First-principles data

potassium pentavanadate [No. 157] was studied in r2SCAN+rVV10, where its calculated max. energy gap near E_F equals 2.446 eV and its calculated energy of the lowest unoccupied state relative to the highest occupied state equals 2.446 eV.
In-site Tl (TlIn) (site 1 of 2) in BaIn2O4 [No. 11] (site fraction 1/8) was studied in r2SCAN+SOC, where its calculated max. energy gap near E_F equals 2.362 eV and its calculated energy of the lowest unoccupied state relative to the highest occupied state equals 2.362 eV. In experiments on undoped BaIn2O4 (monoclinic, P21/c), the band gap is 2.8 eV (powder, diffuse reflectance).
Within DD-PBE0, In2Ga2BAs5 [Cm] is found to have a calculated max. energy gap near E_F of 0.514 eV and a calculated energy of the lowest unoccupied state relative to the highest occupied state of 0.514 eV.
Within HSE06, a neutral Bi vacancy (site 1 of 2) in Ca8AuBi5 [I-4] (28-atom cell) is found to have a calculated max. energy gap near E_F of 0.512 eV, a calculated energy of the lowest unoccupied state relative to the highest occupied state of 0.000 eV, a total spin magnetic moment of the cell of 1 μ_B and a maximum site-projected spin moment of 0.107 μ_B.
Within GFN1-xTB (tight binding), Sb substituting for B in BN [F-43m] (1 in 27) (remark: doubtful) is found to have a calculated max. energy gap near E_F of 4.515 eV. As measured, undoped BN (zincblende, F-43m) has a band gap of 6.4 eV (300 K).
Ta-site Mn (MnTa) in M'-yttrium tantalate (site fraction 1/4) was studied in GW (G₀W₀@r2SCAN), where its calculated max. energy gap near E_F equals 2.104 eV and its calculated energy of the lowest unoccupied state relative to the highest occupied state equals 2.104 eV. In experiments on YTaO4 (P2/c), the optical gap is 5.1 eV (at an unstated temperature, from absorption and luminescence, on a powder).
Within HSE06, Mg-site Te (TeMg) in gamma-magnesium orthosilicate (site fraction 1/8) is found to have a calculated max. energy gap near E_F of 3.911 eV and a calculated energy of the lowest unoccupied state relative to the highest occupied state of 3.911 eV. As measured, undoped Mg2SiO4 (forsterite, Pnma) has a band gap of 8.4 eV (single crystal).
Pt-site Ga (GaPt) in Rb3PtH5 [No. 127] (site fraction 1/4) was studied in HSE06, where its calculated max. energy gap near E_F equals 3.244 eV, its calculated energy of the lowest unoccupied state relative to the highest occupied state equals 0.260 eV, its total spin magnetic moment of the cell equals 1 μ_B and its maximum site-projected spin moment equals 0.035 μ_B.
Al6PAs5 [No. 21] was studied in LDA, where its calculated max. energy gap near E_F equals 1.323 eV and its calculated energy of the lowest unoccupied state relative to the highest occupied state equals 1.323 eV.
Within HSE06, a neutral S vacancy (site 2 of 2) in K2Mn3S4 [P2/c] (36-atom cell) (remark: not the ground state) is found to have a calculated max. energy gap near E_F of 1.605 eV, a calculated energy of the lowest unoccupied state relative to the highest occupied state of 1.605 eV, a total spin magnetic moment of the cell of 60 μ_B and a maximum site-projected spin moment of 4.546 μ_B.
Neutral Ga on the In site (GaIn) (site 1 of 3) in In5Ga2As7 [No. 119] (supercell size: 28 atoms) was studied in HSE06, where its calculated max. energy gap near E_F equals 0.467 eV and its calculated energy of the lowest unoccupied state relative to the highest occupied state equals 0.467 eV.
Within HSE06, Pt substituting for Li (10-fold site) in Li4OBr2 [I4/mmm] (1 in 36) is found to have a calculated max. energy gap near E_F of 2.820 eV, a calculated energy of the lowest unoccupied state relative to the highest occupied state of 1.809 eV, a total spin magnetic moment of the cell of 1 μ_B and a maximum site-projected spin moment of 0.562 μ_B.
Within CAM-B3LYP, O-site Se (SeO) (next to 2 Nb) in tetragonal potassium niobate (site fraction 1/24) is found to have a calculated max. energy gap near E_F of 4.533 eV and a calculated energy of the lowest unoccupied state relative to the highest occupied state of 4.533 eV.
Within HSE06, a neutral Ga vacancy (site 2 of 3) in Ga3Al4As6Sb [Imm2] (28-atom cell) is found to have a calculated max. energy gap near E_F of 0.948 eV and a calculated energy of the lowest unoccupied state relative to the highest occupied state of 0.000 eV.
Within RS-DDH, strontium orthostannate [No. 64] is found to have a calculated max. energy gap near E_F of 5.610 eV and a calculated energy of the lowest unoccupied state relative to the highest occupied state of 5.610 eV. In experiments on it, the optical gap is 4.6 eV (roughly, at an unstated temperature, by optical absorption).
O-site Ge (GeO) (site 3 of 4) in mullite-type Bi2Al4O9 (site fraction 1/18) was studied in HSE06, where its calculated max. energy gap near E_F equals 1.590 eV and its calculated energy of the lowest unoccupied state relative to the highest occupied state equals 0.355 eV.
Within r2SCAN, Hg substituting for Ga (site 1 of 5) in Ga5Al2As5Sb2 [P1] (1 in 10) is found to have a calculated max. energy gap near E_F of 0.629 eV and a calculated energy of the lowest unoccupied state relative to the highest occupied state of 0.000 eV.
Within HSE06, neutral Ga on the Al site (GaAl) (site 3 of 3) in Ga3Al3As4Sb2 [No. 156] (supercell size: 48 atoms) is found to have a calculated max. energy gap near E_F of 0.524 eV and a calculated energy of the lowest unoccupied state relative to the highest occupied state of 0.524 eV.
Within HSEsol, a neutral Ga vacancy defect (VGa) in InGaS2 [No. 186] (supercell size: 32 atoms) (remark: doubtful) is found to have a calculated max. energy gap near E_F of 0.881 eV, a total spin magnetic moment of the cell of 0.500 μ_B and a maximum site-projected spin moment of 0.038 μ_B.
Bi substituting for Cu (4-fold site) in α-Cu3V2O8 [P-1] (1 in 6) was studied in HSE12s (remark: doubtful), where its calculated max. energy gap near E_F equals 2.446 eV. Experimentally, undoped Cu3V2O8 (P-1) has a band gap of 2.18 eV (powder, diffuse reflectance).
Within HSE06, Hg-site Ag (AgHg) in MgHgZn2Se4 [No. 8] (site fraction 1/4) is found to have a calculated max. energy gap near E_F of 1.512 eV and a calculated energy of the lowest unoccupied state relative to the highest occupied state of 0.000 eV.
Ca substituting for La in La3YO6 [R-3] (1 in 12) was studied in r2SCAN+D3(BJ), where its calculated max. energy gap near E_F equals 4.277 eV and its calculated energy of the lowest unoccupied state relative to the highest occupied state equals 0.000 eV.
A neutral Ra vacancy defect (VRa) in RaHN [No. 107] (supercell size: 24 atoms) was studied in DD-PBE0 (remark: doubtful: the moment doesn't fit the electron count, so bands are partly filled on this k-mesh), where its calculated max. energy gap near E_F equals 1.678 eV, its calculated energy of the lowest unoccupied state relative to the highest occupied state equals 0.000 eV, its total spin magnetic moment of the cell equals 0.999 μ_B and its maximum site-projected spin moment equals 0.307 μ_B.
Within HSE06, a neutral B vacancy defect (VB) in TlCoB2O6 [No. 148] (supercell size: 30 atoms) is found to have a calculated max. energy gap near E_F of 2.231 eV, a calculated energy of the lowest unoccupied state relative to the highest occupied state of 2.231 eV, a total spin magnetic moment of the cell of 3 μ_B and a maximum site-projected spin moment of 0.678 μ_B.